Q: What does PBE give for trigonal Au₄CuAgSn₆ (P3m1, No. 156)?
A: The calculated band gap is 0.00 eV.

In the lab, unstrained HfO2 (monoclinic, P21/c) shows a band gap of 5.7 eV.
Task: estimate the GW (G0W0 from LDA) result for t-HfO₂ (-3% biaxial strain in the (001) plane).
Answer: calculated band gap 6.55 eV

Task: estimate the HSE06@PBE result for trigonal ordered In₀.₅Al₀.₂₅Ga₀.₂₅S₀.₂₅Se₀.₇₅ (P3m1, No. 156) (+1.6% uniaxial strain along [1-100]).
Answer: calculated band gap 1.19 eV

Task: estimate the HSE06 result for a free-standing 2D crystal of BaSnO₂.
Answer: calculated band gap 1.66 eV

Q: What does vdW-DF give for cubic Ag₂VNbO₆ (Fm3̄m, No. 225)?
A: The calculated band gap is 0.41 eV.

Q: What does PBE+D3(BJ) give for orthorhombic In₃P₂As (C222, No. 21) (remark: doubtful: the gap is so narrow that the bands may be crossed or inverted)?
A: The calculated band gap is 0.09 eV.

Task: estimate the HSEsol result for monoclinic Li₆S₂HBr (C2, No. 5).
Answer: calculated band gap 4.09 eV

Task: estimate the PBEsol result for hexagonal Ag₂Bi (P6/mmm, No. 191).
Answer: calculated band gap 0.00 eV

Task: estimate the PBE result for monoclinic IrAl₄ (C2/m, No. 12) (at 10 GPa).
Answer: calculated band gap 0.00 eV

Q: What does rev-vdW-DF2 give for orthorhombic Pt₁₀Zn₃Sn₃ (Amm2, No. 38) (-1.2% biaxial strain in the (100) plane)?
A: The calculated band gap is 0.00 eV.

As measured, unstrained ZrO2 (tetragonal, P42/nmc) has a band gap of 5.8 eV.
Task: estimate the GW (G0W0 from PBE) result for tetragonal ZrO₂ (P4₂/nmc, No. 137) (+1.2% uniaxial strain along [001]).
Answer: calculated band gap 5.57 eV

Q: What does PBE0@PBE give for monoclinic InGaAlP₃ (Cm, No. 8)?
A: The calculated band gap is 2.85 eV.

Experimentally, GaN (2H, P63mc) has a band gap of 3.39 eV (300 K).
Task: estimate the PBE0@PBE result for GaN (R-3m).
Answer: calculated band gap 2.37 eV

Task: estimate the LAK result for cubic Ti₆Ni₇Ga₁₆ (Fm3̄m, No. 225).
Answer: calculated band gap 0.00 eV

Measurements on LaAlO3 (perovskite, R-3c) find a band gap of 5.6 eV.
Q: What does PBE0@PBE give for tetragonal LaAlO₃ (I4/mcm, No. 140)?
A: The calculated band gap is 5.94 eV.

Task: estimate the r²SCAN result for trigonal AlBN₂ (P3m1, No. 156) (at 10 GPa).
Answer: calculated band gap 4.56 eV

Q: What does PBE give for monoclinic ordered Sc₀.₇₅In₀.₂₅N (C2/m, No. 12)?
A: The calculated band gap is 0.98 eV.

Task: estimate the PBE result for hexagonal Li₆BSi₂ (P6̄2m, No. 189) (on the lattice of Ti6BSi2).
Answer: calculated band gap 0.00 eV

In experiments on BN (P63/mmc), the band gap is 6.4 eV (hexagonal, approximate).
Task: estimate the GW (G0W0 from PBEsol) result for hexagonal BN.
Answer: calculated band gap 5.11 eV

As measured, Ag2O (Pn-3m) has a band gap of 1.2 eV.
Q: What does GW (G0W0 from PBE) give for cuprite-type Ag₂O?
A: The calculated band gap is 1.02 eV.

Q: What does r²SCAN give for a free-standing 2D crystal of ordered W₀.₅Mo₀.₅Te₂ (+1.6% biaxial strain in its plane)?
A: The calculated band gap is 0.98 eV.

Task: estimate the PBE result for monoclinic Cd₃Sc₂SiO₈ (Cm, No. 8).
Answer: calculated band gap 0.90 eV

Q: What does rev-vdW-DF2 give for tetragonal MoNbCN (P4/mmm, No. 123)?
A: The calculated band gap is 0.00 eV.

Experiment gives PbS (Fm-3m) a band gap of 0.41 eV (powder, diffuse reflectance).
Q: What does WC give for galena (PbS)?
A: The calculated band gap is 0.19 eV.

Measurements on unstrained CsCl (CsCl type, Pm-3m) find a band gap of 8.3 eV (mostly low-temperature values).
Task: estimate the HSE06 result for B2 CsCl (-1.5% biaxial strain in the (001) plane).
Answer: calculated band gap 6.79 eV

Q: What does PBEsol give for orthorhombic PbTiO₃ (Amm2, No. 38) (-3% biaxial strain in the (100) plane)?
A: The calculated band gap is 1.94 eV.

Task: estimate the PBE result for trigonal ordered W₀.₅Mo₀.₅S₁.₅Se₀.₅ (P3m1, No. 156).
Answer: calculated band gap 0.71 eV

Q: What does HSE06 give for 2H-BaMnO3 (P63/mmc)?
A: The calculated band gap is 2.88 eV.

Task: estimate the PBE0 result for GaAlSb2 (P3m1).
Answer: calculated band gap 1.46 eV

Q: What does PBEsol give for tetragonal YLuB₄C₄ (P4/m, No. 83)?
A: The calculated band gap is 0.00 eV.

Task: estimate the r²SCAN result for CdHgS2 (P-4m2) (-2.25% biaxial strain in the (001) plane).
Answer: calculated band gap 0.57 eV

Q: What does PBE give for orthorhombic ordered Zr₀.₂₅Ti₀.₇₅O₂ (C222, No. 21) (+2.4% biaxial strain in the (010) plane)?
A: The calculated band gap is 2.06 eV.